Calculated properties

| formula | space group | system | method | remark | highest-frequency Γ mode without LO–TO splitting [cm^-1] | experiment |
|---|---|---|---|---|---|---|
| tetragonal Mg3GeSe4 | #121 | - | PET-OMAD-S (machine-learned potential) | without LO-TO splitting | 270 | - |
| BaPdNiGa | R3m | - | HSE | without LO-TO splitting | 206 | - |
| hexagonal CuBeP | #186 | - | r²SCAN | without LO-TO splitting | 647 | - |
| tetragonal strontium hafnate | #140 | +0.75% biaxial strain parallel to (110) | GGA-PBEsol | without LO-TO splitting | 804 | - |
| orthorhombic copper germanium selenide | - | - | r²SCAN | without LO-TO splitting | 270 | - |
| cubic CuZn2As | #225 | - | GGA-PBEsol | without LO-TO splitting | 127 | - |
| In2GaN3 | P-3m1 | -1% biaxial strain in the (0001) plane | GGA-PBEsol | without LO-TO splitting | 571 | - |
| cubic PbBaGe2O6 | #225 | - | DFT-LDA | without LO-TO splitting | 742 | - |
| ZB indium(III) phosphide | - | applied [110]–[001] shear of +3.6% | r²SCAN | without LO-TO splitting | 299 | unstrained InP (zinc blende, F-43m): highest zone-centre phonon 302 cm⁻¹ (confocal micro-Raman) |
| Os3As2 | P-3m1 | - | PET-OMat-S (machine-learned potential) | without LO-TO splitting | 259 | - |
| SnZnS2 | R-3m | - | DFT-LDA | without LO-TO splitting | 260 | - |
| monoclinic HgAu2Cl2Br2 | #5 | - | r²SCAN | without LO-TO splitting | 304 | - |
| Rb2TaNbO6 | Imm2 | - | r²SCAN | without LO-TO splitting | 876 | - |
| orthorhombic ordered BaSe0.75Te0.25 | #47 | - | PET-MAD-S 1.6 (machine-learned potential) | without LO-TO splitting | 135 | - |
| orthorhombic PtPd2Cs2Se4 | #69 | -0.75% biaxial strain parallel to (010) | GGA-PBEsol | without LO-TO splitting | 251 | - |
| trigonal TlYGeCl6 | #149 | in the YTlGeBr6 lattice | r²SCAN | without LO-TO splitting | 241 | - |